YSc$_4$GaN$_6$ (P3m1)
functional: rMS-RPBEl
remark: doubtful: it includes the strain energy of another functional's geometry
E$_f$: -1.41 eV atom⁻¹

SrAgAuSiTe$_3$Se (P1)
functional: DFT (LDA)
remark: doubtful: it includes the strain energy of another functional's geometry
E$_f$: -0.45 eV atom⁻¹

Na$_2$CdBr$_4$ (Cmmm), -2.25% uniaxial strain along [001]
functional: DFT (LDA)
strain energy E$_s$: 1.634 meV per atom
σ (uniaxial, tension positive): -0.847 GPa

CaMn$_2$O$_5$ (Pmmn), +3% uniaxial strain along [001], other dimensions held
functional: AM05
net magnetic moment μ: 0.00 μ_B/atom

Pb4Mg2Se5Te (P-3m1)
functional: hybrid DFT (HSE06)
K$_0$: 53 GPa

Mg$_4$Pt$_2$PdIn (R$\bar{3}$m)
functional: r²SCAN+rVV10+SOC
DOS within ~0.2 eV of E$_F$: 0.270 states/eV per atom

V2MoSe4Te2 (P3m1)
functional: DFT (r2SCAN)
maximum atom-resolved spin moment: 1.184 μ_B

PtIr$_2$Si$_2$ (P$\bar{3}$m1)
functional: DFT (r2SCAN)
minimum optical phonon frequency ω$_{min}$ at the Γ point (imaginary modes negative): 129.2 cm-1

Be$_4$FeGe (F$\bar{4}$3m), on the lattice of Be4FeSi
functional: BEEF-vdW
polycrystalline longitudinal sound velocity: 8.008 km/s
polycrystalline transverse sound velocity: 4.602 km/s
elastic Debye temperature θ$_D$: 749.8 K

R-phase NiTi (P$\bar{3}$), +0.5% uniaxial strain along [0001]
functional: DFT (r2SCAN)
volume: 13.3 Å3/atom
experimental value: unstrained NiTi (P-3): volume = 13.66 Å³/atom (diffraction)

coesite (silica), +2% biaxial strain in the (100) plane
functional: DFT (r2SCAN)
largest Si–ligand distance in the first coordination shell: 1.630 angstrom
ε$_{zz}$ (z normal to the (100) plane): -0.983 %

titanium monoantimonide (P2$_1$3), on the lattice of ZrSb
functional: DFT (PBEsol)
mean nearest-neighbour (NN) spacing: 2.902 angstrom
⟨d$_{NN}$⟩ (Ti site, 13-fold coordination): 3.210 angstrom